DFT (LDA) gives wurtzite AlN with 25% Lu on the cation sublattice (fully relaxed, single Al₃₆Lu₁₂N₄₈ SQS) (remark: not checked against measurements) a lattice parameter a of 3.239 Å and a lattice parameter c of 5.028 Å.
DFT-HSE06 gives polar orthorhombic (Pca21) ZrO2 with Mo on 12.5% of the cation sites and compensating vacancies on 6.25% of the cation sites (stress-free, one quasi-random Zr26Mo4O64 cell) (remark: not checked against measurements; the polar phase is strongly distorted) a lattice parameter a of 5.362 Å, a b of 5.035 Å and a lattice parameter c of 5.102 Å.
DFT-PBEsol predicts that layered hexagonal (held flat) ZnO with Mg on 50% of the cation sites (clamped to the wurtzite phase's (0001) plane at +1% biaxial strain, one quasi-random Zn24Mg24O48 cell) (remark: not checked against measurements) has a lattice parameter a of 3.287 Å and a lattice parameter c of 4.570 Å.
DFT (LDA) gives Ga/Ta co-substituted rutile TiO₂ (1 Ga and 1 Ta per 16 f.u., each replacing one Ti) (lowest arrangement found, stress-free, space group Fmmm, the ideal rutile cell's axes a ≤ b) (remark: not checked against measurements) a lattice parameter a of 4.560 Å, a lattice constant b of 4.560 Å, a c of 2.929 Å, a V/Z of 30.46 Å³ and a maximum lattice angle deviation from 90° of 0.1 degrees.
DFT-PBEsol predicts that layered hexagonal AlN co-doped with 8.33 cat% Ca and 8.33 cat% Si, held flat (Al₄₀Ca₄Si₄N₄₈ SQS supercell, one configuration, coherent with wurtzite (0001) at 0% biaxial strain) (remark: not checked against measurements) has a lattice parameter a of 3.149 Å and a lattice parameter c of 4.462 Å.
DFT-r2SCAN gives gallium-doped Al₀.₇₅Sc₀.₂₅N, rocksalt phase, doping level 25% of cation sites (fully relaxed, single Al₂₄Sc₁₂Ga₁₂N₄₈ SQS) a lattice parameter a of 4.217 Å.
DFT (LDA) predicts that layered hexagonal (held flat) AlN with Ca on 12.5% of the cation sites and Hf on 12.5% of the cation sites (stress-free, one quasi-random Al36Ca6Hf6N48 cell) (remark: not checked against measurements) has a lattice parameter a of 3.408 Å and a lattice parameter c of 4.296 Å.
RPBE gives Pd₃Ca₂Ge in R3̄m a lattice parameter a of 5.7322 Å and a c of 12.5503 Å. Measurements on Pd3Ca2Ge (R-3m) find a = 5.619, c = 12.167 Å (single crystal, single-crystal X-ray diffraction).
DFT (LDA) gives layered hexagonal (held flat) Zn0.67Mg0.33O with uncompensated vacancies on 6.25% of the O sites (fully relaxed, single Zn₃₂Mg₁₆O₄₅ SQS) (remark: not checked against measurements) a lattice parameter a of 3.365 Å and a lattice parameter c of 4.318 Å.
r2SCAN+rVV10 gives boron-doped AlN, rocksalt phase, doping level 6.25% of cation sites (fully relaxed, single Al₄₅B₃N₄₈ SQS) (remark: not checked against measurements) a lattice parameter a of 4.038 Å.
DFT (LDA) gives rock salt AlN with Mg on 12.5% of the cation sites and Zr on 12.5% of the cation sites (stress-free, one quasi-random Al36Mg6Zr6N48 cell) (remark: not checked against measurements) a lattice parameter a of 4.138 Å.
DFT-r2SCAN predicts that RhNiAs in P4/nmm has a lattice parameter a of 3.584 Å and a c of 6.109 Å. As measured, it has a = 3.55, c = 6.157 Å (powder X-ray diffraction).
DFT-PBEsol gives zb-Al₀.₇₅Sc₀.₂₅N with 6.25% of the cations replaced by Be and 2.08% of the N sites left vacant for charge compensation (fully relaxed, single Al₃₃Sc₁₂Be₃N₄₇ SQS) (remark: not checked against measurements) a lattice parameter a of 4.468 Å.
RPBE gives CdSr in Pm3̄m a lattice parameter a of 4.155 Å. Measurements on it find a = 4.003 Å (cubic).
DFT-r2SCAN predicts that B2 AlY has a lattice parameter a of 3.603 Å. When it is measured, a = 3.754 Å (CsCl type, 298 K).
DFT-r2SCAN predicts that wurtzite AlN with Zn on 16.7% of the cation sites and Hf on 16.7% of the cation sites ((0001) film at +2% biaxial strain, one quasi-random Al32Zn8Hf8N48 cell) (remark: not checked against measurements) has a lattice parameter a of 3.283 Å and a lattice parameter c of 4.969 Å.
DFT-r2SCAN gives Y/Ta co-substituted Pca2₁ Hf₀.₅Zr₀.₅O₂ (Y on 6.25% of cation sites, Ta on 6.25% of cation sites) ((001)-oriented film at 0% biaxial strain, single Hf₁₄Zr₁₄Y₂Ta₂O₆₄ special quasirandom structure) (remark: not checked against measurements) a lattice parameter a of 5.273 Å, a b of 5.061 Å and a lattice parameter c of 5.089 Å.
DFT-r2SCAN predicts that Gd/Ta co-substituted Pca2₁ ZrO₂ (Gd on 6.25% of cation sites, Ta on 6.25% of cation sites) (fully relaxed, single Zr₂₈Gd₂Ta₂O₆₄ SQS) (remark: not checked against measurements) has a lattice parameter a of 5.295 Å, a b of 5.087 Å and a lattice parameter c of 5.111 Å.
DFT (LDA) gives wurtzite AlN with Zn on 16.7% of the cation sites and Si on 16.7% of the cation sites ((0001) film at -1% biaxial strain, one quasi-random Al32Zn8Si8N48 cell) (remark: not checked against measurements) a lattice parameter a of 3.048 Å and a lattice parameter c of 4.996 Å.
r2SCAN+rVV10 gives wurtzite-structure AlN containing 16.7 at.% magnesium and 16.7 at.% silicon relative to total cations ((0001)-oriented film at +3% biaxial strain, single Al₃₂Mg₈Si₈N₄₈ special quasirandom structure) (remark: not checked against measurements) a lattice parameter a of 3.210 Å and a lattice parameter c of 4.884 Å.
DFT-r2SCAN gives Sn₂Y in Cmcm (lattice parameters ordered b > a > c) a lattice parameter a of 4.404 Å, a lattice constant b of 16.620 Å and a c of 4.324 Å. When Sn2Y (Cmcm) is measured, a = 4.398, b = 16.32, c = 4.304 Å (on the paper's own axes).
DFT-PBEsol gives rutile-type TiO₂ ((111) film strained 50% of the way to the lattice of SnO2, space group Cc, the ideal rutile cell's axes a ≤ b) (remark: not checked against measurements) a lattice parameter a of 4.672 Å, a lattice constant b of 4.672 Å, a c of 2.945 Å, a V/Z of 32.11 Å³ and a maximum lattice angle deviation from 90° of 1.8 degrees.
r2SCAN+rVV10 predicts that wurtzite-structure AlN containing 12.5 at.% zinc and 12.5 at.% germanium relative to total cations (fully relaxed, single Al₃₆Zn₆Ge₆N₄₈ SQS) (remark: not checked against measurements) has a lattice parameter a of 3.124 Å and a lattice parameter c of 5.037 Å.
DFT-PBEsol predicts that wurtzite-structure Al₀.₇₅Sc₀.₂₅N containing 2.08 at.% magnesium and 2.08 at.% silicon relative to total cations (fully relaxed, single Al₃₄Sc₁₂SiMgN₄₈ SQS) (remark: not checked against measurements) has a lattice parameter a of 3.225 Å and a lattice parameter c of 5.001 Å.
DFT-r2SCAN predicts that wurtzite-structure AlN containing 12.5 at.% beryllium and 12.5 at.% germanium relative to total cations (fully relaxed, single Al₃₆Be₆Ge₆N₄₈ SQS) (remark: not checked against measurements) has a lattice parameter a of 3.080 Å and a lattice parameter c of 4.951 Å.
DFT (LDA) gives wurtzite-structure GaN containing 25 at.% calcium and 25 at.% germanium relative to total cations (fully relaxed, single Ga₂₄Ca₁₂Ge₁₂N₄₈ SQS) (remark: not checked against measurements) a lattice parameter a of 3.294 Å and a lattice parameter c of 5.234 Å.
DFT-PBEsol gives Pca2₁ ZrO₂ with 6.25% Al on cation sites, compensated by vacancies on 1.56% of O sites ((001)-oriented film at -2% biaxial strain, single Zr₃₀Al₂O₆₃ special quasirandom structure) (remark: not checked against measurements) a lattice parameter a of 5.136 Å, a b of 4.933 Å and a lattice parameter c of 5.122 Å.
DFT (LDA) gives wurtzite AlN with In on 16.7% of the cation sites ((0001) film at -1% biaxial strain, one quasi-random Al40In8N48 cell) (remark: not checked against measurements) a lattice parameter a of 3.122 Å and a lattice parameter c of 5.104 Å.
r2SCAN+rVV10 gives wurtzite Al₀.₇₅Sc₀.₂₅N with 8.33% B on the cation sublattice ((0001)-oriented film at +1% biaxial strain, single Al₃₂Sc₁₂B₄N₄₈ special quasirandom structure) (remark: not checked against measurements) a lattice parameter a of 3.238 Å and a lattice parameter c of 4.905 Å.
DFT-r2SCAN gives the alloy Au₀.₉₁₇Ni₀.₀₈₃ with atoms randomly distributed on an fcc lattice a lattice parameter a of 4.081 Å, a mean first-neighbor Au-Au distance of 2.899 Å, an average Au-Ni bond length of 2.821 Å and a mean first-neighbor Ni-Ni distance of 2.882 Å.
DFT-PBEsol predicts that a (001) superlattice of anatase TiO2 and SnO2 (3 and 1 cation planes in turn, stress-free, space group P-4m2, the ideal anatase cell's axes a ≤ b) (remark: not checked against measurements) has a lattice parameter a of 3.806 Å, a lattice constant b of 3.806 Å, a c of 9.914 Å and a V/Z of 35.90 Å³.
r2SCAN+rVV10 predicts that w-Ga₀.₇₅Sc₀.₂₅N with mutually compensating cation and nitrogen vacancies (2.08% and 2.08% of the respective sublattices) (fully relaxed, single Ga₃₅Sc₁₂N₄₇ SQS) has a lattice parameter a of 3.271 Å and a lattice parameter c of 5.208 Å.